How well do first-principles methods describe ReGaSi (P4/nmm)?

### Lattice constant c
| source | value | notes |
|---|---|---|
| lab | 8.054 Å | primitive tetragonal, ordered MoSi2-related, single crystal, 300 K, single-crystal X-ray diffraction |
| r2SCAN | 8.025 Å | calculated |

### Lattice constant a
| source | value | notes |
|---|---|---|
| lab | 3.194 Å | primitive tetragonal, ordered MoSi2-related, single crystal, 300 K, single-crystal X-ray diffraction |
| r2SCAN | 3.189 Å | calculated |